Calculated properties

Q: What does PET-MAD-S 1.6 (machine-learned potential) give for Ga2TeS (space group R-3m)?
A: The formation energy from the elements is -0.29 eV atom⁻¹.

Task: estimate the HSEsol result for AgCuS (space group Cmcm) (+1.2% uniaxial strain along [100]).
Answer: calculated minimum direct band gap 1.218 eV
In the lab, unstrained AgCuS (room-temperature orthorhombic (beta), Cmc21) shows a band gap of 0.9 eV (optical diffuse reflectance).

Task: estimate the optB88-vdW result for 3R-NbSe2 (space group R3m) (-3% biaxial strain in the (0001) plane).
Answer: density of states within about 0.2 eV of the Fermi energy 0.901 states/eV per atom, ⟨vF⟩ 2.417 10⁵ m/s, total energy per atom referenced to zero strain 23.56 meV per atom and average in-plane stress (tensile positive) -5.794 GPa

Task: estimate the PBE+U result for SrMn2P2O10 (space group Fddd).
Answer: maximum spin magnetic moment on a single atom 3.720 μ_B